Simulation summary

We ran optPBE-vdW on Ti₂VSi₂Ge in Cmmm and found that its volume is 14.8 Å³ per atom. We ran SOGGA11 on SrBeSbH in P3m1 (+3% uniaxial strain along [0001], other dimensions held) and found that its energy relative to the unstrained cell is 3.673 meV/atom and its uniaxial stress, positive in tension is 1.997 GPa. When PoGa₂Te₄ in I4/m is calculated with TASK, the mean electron mass is 0.24 electron masses. When PtAlSi in F-43m is calculated with r2SCAN meta-GGA, the density of states within about 0.2 eV of the Fermi level is 0.304 states/eV per atom, the mean Fermi velocity is 9.891 10⁵ m/s, the Drude plasma energy (mean over directions) is 7.270 eV and the resistivity times mean free path, ρλ (mean over directions) is 10.22 10⁻¹⁶ Ω m². When unstrained Sc2O2S (P63/mmc) is measured, the volume is 13.43 Å³/atom (diffraction). When scandium oxysulfide in P-3m1 ((0001) in-plane biaxial strain of -1.5%) is calculated with GGA-PBEsol, the volume is 13.0 Å³ per atom. We ran GGA-PBEsol on Nb₂As in I4/mmm and found that its lowest optical phonon at the zone centre (negative if imaginary) is 92.86 cm⁻¹. We ran r2SCAN meta-GGA on Sr₂AgMg in Amm2 and found that its lowest optical phonon at the zone centre (negative if imaginary) is 68.32 cm⁻¹. We ran PET-OMAD-S (machine-learned potential) on AlInSi₂O₇ in C2 and found that its elastic Debye temperature is 605.5 K. When Cu₂PbGeCl₆ in R-3 is calculated with r2SCAN meta-GGA, the hole mass (harmonic mean over directions) is 2.166 m_e. When ZrAg5Ga in P4/mmm (on the lattice of ZrPd5Ga) is calculated with r2SCAN meta-GGA, the calculated band gap is 0.00 eV. When CaMg₂Ag₂ in I4/mmm (+2% equibiaxial strain in (100), other strain components zero) is calculated with HSE06 hybrid DFT (remark: without LO-TO splitting), the top optical phonon is 254 cm⁻¹. When NaLaVO₄ in P4/nmm (under uniaxial strain of -2.25% in the [001] direction) is calculated with optB88-vdW (remark: not the ground state), the net moment is 0.12 μB per atom. When SbSO in I4/mmm (-2% uniaxial strain along [110]) is calculated with DFT-LDA, the calculated band gap is 0.00 eV. When Zr₃PdZn₂ in P4mm is calculated with r2SCAN meta-GGA, the volume is 18.6 Å³ per atom. We ran rVV10 on HfTi₃S₃Se₅ in P3m1 and found that its density is 5.051 g/cm³, its mean distance to the nearest neighbour is 2.545 Å, its lattice constant a is 3.586 Å, its lattice constant c is 24.00 Å and its mean distance from the Ti site to its 6 nearest neighbours is 2.551 Å. When LiZrAsO₅ in C2/c is calculated with r²SCAN+rVV10, the mean electron mass is 0.62 electron masses. When AgLaTe2 in R-3m is calculated with PET-OMat-S+D3(BJ) (machine-learned potential), the energy of formation is -0.91 eV per atom. When Hf₃TiRh₂ in P4mm ((001) in-plane biaxial strain of -1.5%) is calculated with PET-OMAD-S (machine-learned potential), the energy relative to the unstrained cell is 4.323 meV/atom and the mean in-plane stress, positive in tension is -2.531 GPa. We ran PET-OMAD-S+D3(BJ) (machine-learned potential) on CSe2 in Cmce (at 3 GPa) (remark: doubtful: it relaxed to a cell whose proportions differ from the given one's by over 8%; without LO-TO splitting) and found that its top optical phonon is 1263 cm⁻¹. We ran GAM on WAlO4 in C2/m (remark: without LO-TO splitting) and found that its top optical phonon is 837 cm⁻¹. We ran HSE06 hybrid DFT on RbBC in P63/mmc and found that its energy of formation is 0.47 eV per atom. When Pd₅AuAg₂ in P2/m is calculated with GGA-PBEsol, the density of states within about 0.2 eV of the Fermi level is 1.101 states/eV per atom, the shear modulus (Hill average) is 53.66 GPa, the Young's modulus (Hill average) is 146.2 GPa, the Poisson's ratio (Hill average) is 0.363, the longitudinal speed of sound in a polycrystal is 4.409 km/s and the transverse speed of sound in a polycrystal is 2.047 km/s. We ran MACE-MPA-0+D3(BJ) (machine-learned potential) on LaLuCu₂O₂Te₂ in P4mm and found that its elastic constant C44 is 9.48 GPa, its Poisson's ratio (Hill average) is 0.353, its longitudinal speed of sound in a polycrystal is 3.399 km/s, its transverse speed of sound in a polycrystal is 1.618 km/s and its elastic Debye temperature is 204.5 K. Experiment gives CdSiO3 (P21/c) a band gap of 5.1 eV (powder, 10 K, synchrotron UV-VUV luminescence excitation edge). We ran HSE06 hybrid DFT on cadmium metasilicate in R-3 and found that its calculated smallest direct gap is 4.260 eV.